Simulation summary

When Ag substituting for Ti (site 2 of 2) in La4Ti3O12 (space group R-3) (1 in 6) is calculated with HSE06, the a is 5.574 Å, the length of lattice vector c is 26.35 Å, the mean distance between the dopant and its 6 nearest neighbours is 2.133 Å and the volume change per atom is 1.964 %.
We ran r2SCAN on Si4C (space group C2/m) and found that its a is 6.110 Å, its b lattice parameter is 3.528 Å and its length of lattice vector c is 14.95 Å.
When Ag2In2SeTe3 (space group C2) is calculated with r2SCAN, the a is 14.06 Å, the b lattice parameter is 6.447 Å, the length of lattice vector c is 6.408 Å and the angle between the a and c axes of the conventional cell is 116.5 °.
When B at the Al position (B<sub>Al</sub>) in InGa<sub>3</sub>Al<sub>2</sub>P<sub>6</sub> (space group C222, orthorhombic) (site fraction 1/4) is calculated with r2SCAN, the a is 5.460 Å, the b lattice parameter is 16.38 Å, the length of lattice vector c is 5.461 Å, the mean distance between the dopant and its 4 nearest neighbours is 2.088 Å and the volume change per atom is -3.990 %.
We ran r2SCAN on Cr at the Zn position (Cr<sub>Zn</sub>) in wurtzite zinc selenide (space group P6<sub>3</sub>mc, hexagonal) (site fraction 1/18) and found that its a is 4.000 Å, its length of lattice vector c is 6.603 Å, its mean distance between the dopant and its 4 nearest neighbours is 2.512 Å and its volume change per atom is 0.486 %.
We ran rVV10 on CoTeBr (space group Pmmn, orthorhombic) and found that its a is 3.686 Å, its b lattice parameter is 5.211 Å and its length of lattice vector c is 7.455 Å.
We ran r2SCAN on Hg substituting for Sb in La2CuSbS5 (space group Ima2) (1 in 4) and found that its a is 13.30 Å, its b lattice parameter is 7.549 Å, its length of lattice vector c is 7.761 Å, its mean distance between the dopant and its 4 nearest neighbours is 2.709 Å and its volume change per atom is -0.048 %.
We ran r2SCAN on CsRbPdS<sub>2</sub> (space group Imm2, orthorhombic) and found that its a is 3.687 Å, its b lattice parameter is 7.491 Å and its length of lattice vector c is 10.16 Å.
We ran r2SCAN on Cd substituting for Ga (5-fold site) in Ca2AgCu4Ga3 (space group C222) (1 in 9) and found that its a is 5.938 Å, its b lattice parameter is 5.844 Å, its length of lattice vector c is 10.42 Å, its mean distance between the dopant and its 5 nearest neighbours is 2.653 Å and its volume change per atom is 1.579 %.
We ran HSE06 on Si at the Ge position (Si<sub>Ge</sub>) in K<sub>3</sub>H<sub>2</sub>GeNO<sub>3</sub> (space group P-1, triclinic) (site fraction 1/4) and found that its a is 6.368 Å, its b lattice parameter is 6.691 Å, its length of lattice vector c is 7.214 Å, its mean distance between the dopant and its 4 nearest neighbours is 1.672 Å and its volume change per atom is -1.165 %.
We ran r2SCAN on Pb at the Au position (Pb<sub>Au</sub>) in AuCoS<sub>2</sub> (space group P2/c, monoclinic) (site fraction 1/8) and found that its a is 6.900 Å, its b lattice parameter is 3.374 Å, its length of lattice vector c is 5.885 Å, its mean distance between the dopant and its 2 nearest neighbours is 2.713 Å and its volume change per atom is 2.005 %.
We ran r2SCAN on FePd<sub>6</sub>In (space group P4/mmm, tetragonal) and found that its a is 3.942 Å and its length of lattice vector c is 7.814 Å.
We ran r2SCAN on Mg<sub>3</sub>IrGa<sub>3</sub>Ge<sub>2</sub> (space group P31m, trigonal) and found that its a is 6.798 Å and its length of lattice vector c is 3.926 Å.
When VBr<sub>2</sub>I (space group Cmcm, orthorhombic) is calculated with r²SCAN+D3(BJ) (remark: doubtful: the cells may be in different spin or electronic states, so their differences needn't come from the stated change), the a is 11.26 Å, the b lattice parameter is 6.979 Å and the length of lattice vector c is 6.256 Å.
When Rb2KP (space group Cmcm) is calculated with HSE06, the a is 5.781 Å, the length of lattice vector c is 10.68 Å, the mass per unit volume is 2.589 g/cc, the mean NN distance is 3.441 Å and the average distance from P to its 11 nearest neighbors is 3.622 Å.
When Ag3In (space group I4/mmm) is calculated with PBEsol, the a is 4.139 Å, the length of lattice vector c is 8.276 Å, the mass per unit volume is 10.27 g/cc, the mean NN distance is 2.926 Å and the smallest interatomic separation is 2.926 Å.
We ran r²SCAN+rVV10 on Bi at the Se position (Bi<sub>Se</sub>) (site 1 of 4) in W<sub>2</sub>CrSe<sub>4</sub>Te<sub>2</sub> (space group P3m1, trigonal) (site fraction 1/16) and found that its a is 3.386 Å, its length of lattice vector c is 21.06 Å and its mean distance between the dopant and its 3 nearest neighbours is 2.847 Å.
We ran r2SCAN on Cd substituting for In (4-fold site) in Sr2Pd2In3 (space group C2/m) (1 in 12) and found that its a is 11.13 Å, its b lattice parameter is 4.492 Å, its length of lattice vector c is 7.889 Å, its mean distance between the dopant and its 4 nearest neighbours is 2.785 Å and its volume change per atom is -0.258 %.
When Hf5Rh4Cu (space group P4/mmm) is calculated with r2SCAN, the a is 3.284 Å, the length of lattice vector c is 15.86 Å, the mass per unit volume is 13.27 g/cc, the mean NN distance is 2.802 Å and the smallest interatomic separation is 2.797 Å.
When Zn at the In position (Zn<sub>In</sub>) in monoclinic indium niobate (site fraction 1/4) is calculated with r2SCAN, the a is 4.818 Å, the b lattice parameter is 5.803 Å, the length of lattice vector c is 5.120 Å, the mean distance between the dopant and its 6 nearest neighbours is 2.124 Å and the volume change per atom is -1.364 %.
We ran r2SCAN on La<sub>3</sub>Au<sub>2</sub>Si<sub>4</sub> (space group C2/m, monoclinic) and found that its a is 11.43 Å, its b lattice parameter is 4.266 Å, its length of lattice vector c is 8.525 Å, its mass per unit volume is 7.462 g/cc, its mean NN distance is 2.703 Å and its angle between the a and c axes of the conventional cell is 98.90 °.
When Re substituting for Mg in NiAs-type MgTe (space group P63/mmc) (1 in 18) is calculated with r2SCAN, the a is 4.204 Å, the length of lattice vector c is 6.757 Å, the mean distance between the dopant and its 6 nearest neighbours is 2.841 Å and the volume change per atom is -1.529 %.
We ran r2SCAN on Ni at the Ta position (Ni<sub>Ta</sub>) (6-fold site) in Ta<sub>3</sub>B<sub>2</sub> (space group P4/mbm, tetragonal) (site fraction 1/18) and found that its a is 6.156 Å, its length of lattice vector c is 3.286 Å, its mean distance between the dopant and its 6 nearest neighbours is 2.428 Å and its volume change per atom is -0.908 %.
When Sn at the Pb position (Sn<sub>Pb</sub>) in NaAuPbTe<sub>2</sub> (space group P-1, triclinic) (site fraction 1/6) is calculated with r2SCAN, the a is 4.977 Å, the b lattice parameter is 7.943 Å, the length of lattice vector c is 8.311 Å, the mean distance between the dopant and its 6 nearest neighbours is 3.276 Å and the volume change per atom is -0.433 %.
We ran r2SCAN on Ca at the Cu position (Ca<sub>Cu</sub>) in stannite-type copper zinc germanium sulfide (site fraction 1/10) and found that its a is 5.320 Å, its length of lattice vector c is 10.85 Å, its mean distance between the dopant and its 4 nearest neighbours is 2.641 Å and its volume change per atom is 3.705 %.
When Si at the Ga position (Si<sub>Ga</sub>) in Zr<sub>6</sub>AuGa (space group Pm-3, cubic) (site fraction 1/4) is calculated with r2SCAN, the a is 5.487 Å, the mean distance between the dopant and its 12 nearest neighbours is 3.047 Å and the volume change per atom is -0.446 %.
We ran r2SCAN on Ca substituting for Zr in BaZrO3 (space group I4/mcm) (8.33% Ca) and found that its a is 5.972 Å, its length of lattice vector c is 8.462 Å, its mean distance between the dopant and its 6 nearest neighbours is 2.254 Å and its volume change per atom is 1.514 %.
When ScZrSnC (space group P-3m1, trigonal) is calculated with r2SCAN, the a is 3.381 Å and the length of lattice vector c is 14.68 Å.
When Al at the Ga position (Al<sub>Ga</sub>) (site 2 of 4) in Ga<sub>8</sub>PAs<sub>7</sub> (space group R3, rhombohedral) (site fraction 1/16) is calculated with r2SCAN, the a is 9.794 Å, the length of lattice vector c is 12.01 Å, the mean distance between the dopant and its 4 nearest neighbours is 2.485 Å and the volume change per atom is 0.027 %.
We ran HSE06 on cadmium pyroborate (Cd<sub>2</sub>B<sub>2</sub>O<sub>5</sub>) (space group P-1, triclinic) and found that its a is 3.476 Å, its b lattice parameter is 6.402 Å and its length of lattice vector c is 9.941 Å. When it is measured, a = 3.449, b = 6.36, c = 9.95 Å (X-ray structure determination, on the paper's own axes).
We ran r2SCAN on Sb substituting for Au in L10 AuCu (space group P4/mmm) (1 in 16) (remark: doubtful: the k-mesh, or the interpolation on it, may be too coarse) and found that its a is 2.928 Å and its length of lattice vector c is 3.436 Å.
We ran HSE06 on S at the I position (S<sub>I</sub>) in BaH<sub>4</sub>O<sub>2</sub>I<sub>2</sub> (space group C2/c, monoclinic) (site fraction 1/8) and found that its a is 11.34 Å, its b lattice parameter is 7.598 Å, its length of lattice vector c is 8.651 Å and its volume change per atom is -0.806 %.